Simulation summary

| Crystal | Symmetry | Case | Functional | Remark | Result | measured |
|---|---|---|---|---|---|---|
| orthorhombic LaRe₂SiC | Cmcm, #63 | - | PBE | - | D_calc 11.04 g/cm3; mean nearest-neighbour (NN) spacing 2.248 angstrom; lattice parameter a 4.085 angstrom; b lattice parameter 11.00 angstrom; c 7.382 angstrom; average distance from La to its 4 nearest neighbors 2.793 angstrom | - |
| hexagonal SnReS₄ | P6̄m2, #187 | Se dopant on a S site (SeS) (next to 3 Re), 1 in 16 | LDA | - | near-Fermi-level density of states (DOS, window half-width ≈ 0.4 eV) 0.355 states/eV per atom | - |
| B2 CoTi | Pm-3m | (110) surface, 12.7 Å film | PBE | - | mean nearest-neighbour (NN) spacing 2.516 angstrom; extent of the slab's atomic coordinates along the surface normal 10.65 angstrom; shortest interatomic distance 2.380 angstrom | - |
| orthorhombic ordered Zr₀.₅Ti₀.₅O₂ | Pmc2₁, #26 | Cl dopant on an O site (ClO) (next to 1 Ti and 2 Zr), 1 in 16 | RPBE | - | calculated largest energy gap near the Fermi level 2.534 eV; calculated HOMO-LUMO energy gap ΔEHL 0.189 eV | undoped Zr0.5Ti0.5O2 (alloy, Pbcn): band gap 3.65 eV (diffuse reflectance at room temperature) |
| CuTe2Cl | P21/c | - | PBE+D3(BJ) | - | lattice parameter a 8.201 angstrom; b lattice parameter 4.796 angstrom; c 11.98 angstrom; D_calc 5.657 g/cm3; mean nearest-neighbour (NN) spacing 2.440 angstrom; lattice parameter β (conventional cell) 118.1 degrees | a = 8.207, b = 4.935, c = 15.279 Å (X-ray diffraction, on the paper's own axes) |
| (010)-oriented monoclinic Nb₅VN₃ surface | Cm, #8 | 9.1 Å film | PBE | - | E_surf 2.7 J/m² | - |
| (001)-oriented C54 titanium disilicide surface | Fddd, #70 | 8.5 Å film | PBEsol | - | mean nearest-neighbour (NN) spacing 2.505 angstrom; extent of the slab's atomic coordinates along the surface normal 6.405 angstrom; shortest interatomic distance 2.481 angstrom | - |
| tungstenite (tungsten disulphide) | P6₃/mmc, #194 | vanadium dopant on a W site, under +4.5% of biaxial strain in the (0001) plane, 1 in 8 | PET-OMat-S (machine-learned potential) | doubtful: it includes the strain energy of another functional's geometry | ΔE_sub -0.3 eV | - |